We ran r2SCAN on Ba7Nb6O21 (R-3m) and found that its net magnetic moment μ is 0.00 μ_B/atom.

We ran r2SCAN+U on Sr2FeScO5 (Pmc21) and found that its net magnetic moment μ is 0.00 μ_B/atom.

When YNHCl (R-3m) is calculated with HSE06, the calculated min. direct gap is 4.21 eV.

We ran PBEsol on a neutral N vacancy in Zr2Re7N14 (C2221) and found that its total magnetic moment change ΔM upon vacancy formation is 0.00 μB.

When Bi(TeO3)I (P2_1/c) is calculated with HSE06, the calculated min. direct gap is 3.47 eV, the calculated fundamental gap including spin–orbit effects is 2.92 eV, the mass density is 6.28 g/cc and the formation energy with respect to competing phases is -3 meV/atom.

We ran r2SCAN on Bi2Ti5O4 (I4/mmm) and found that its G-modulus is 25 GPa and its modulus of elasticity is 68 GPa.

When Y2Mo2O7 (I4_1/a) is calculated with r2SCAN+U+rVV10, the bulk modulus B is 199 GPa.

We ran HSE06 on AcCu7In6O14 (R-3) and found that its net magnetic moment μ is 0.00 μ_B/atom.

We ran r2SCAN on BePdCl6 (P1) and found that its net magnetic moment μ is 0.00 μ_B/atom.

We ran r2SCAN on CaThGe3O9 (R-3) and found that its ΔH_f is -2.54 eV per atom.

When Zr3TiSn4O12 (P1) is calculated with r2SCAN, the ΔH_f is -2.69 eV per atom.

When Cd3ZnO4 (R-3m) is calculated with r2SCAN, the high-frequency dielectric constant ε_∞ (r2SCAN) is 5.61.

We ran r2SCAN+rVV10 on BiIn2O3F3 (Pnma) and found that its mass density is 7.06 g/cc, its formation energy with respect to competing phases is 62 meV/atom and its atomisation energy per atom is 4.30 eV per atom.

We ran PBEsol on Zr3InC2Sb (R3m) and found that its net magnetic moment μ is 0.00 μ_B/atom.

We ran r2SCAN+U+rVV10 on Cu3Ge4O10(OH)2 (P-1) and found that its cell volume per atom is 11.3 Å^3/atom.

We ran r2SCAN on interstitial H in TiNb2B6 (R-3m) and found that its H binding energy (one added atom) is -2.23 eV, its excess volume of the cell with one added H atom over the pristine cell is 2.6 Å3 and its total magnetic moment of the cell with one extra H atom relative to the pristine cell is 0.00 μB.

When Na5O2(OH) (Cmc21) is calculated with r2SCAN+rVV10 (remark: without LO-TO splitting), the top zone-centre optical mode is 3612 1/cm.

When tantalum(III) nitride (TaN) (Pm) is calculated with revTPSS, the cell volume per atom is 11.1 Å^3/atom. In experiments on TaN (P6/mmm), the volume is 11.28 Å³/atom (diffraction).

When Zn4Ga7O4N7HF (Pmn2_1) is calculated with HSE06+D3, the calculated min. direct gap is 2.48 eV, the calculated fundamental gap including spin–orbit effects is 2.48 eV, the mass density is 5.84 g/cc and the formation energy with respect to competing phases is 27 meV/atom.

When Sc2TeSe (R3m) is calculated with r2SCAN, the ΔH_f is -1.57 eV per atom.

We ran r2SCAN on the (101) facet of Li12Mg5Zn4S15 (Imm2) (different surface termination) (remark: may be polar) and found that its surface energy per unit area is 0.61 J/m2.

When the (10-1) facet of Ni3IrO8 (P2/m) is calculated with r2SCAN, the surface energy per unit area is 0.69 J/m2.

When NaLiZn2Ga2Si6S6 (C2/m) is calculated with r2SCAN+rVV10, the calculated bandgap energy is 0.79 eV.

When AgInSnSe2S2 (Imma) is calculated with r2SCAN, the mass density is 5.51 g/cc, the formation energy with respect to competing phases is 1 meV/atom and the atomisation energy per atom is 3.31 eV per atom.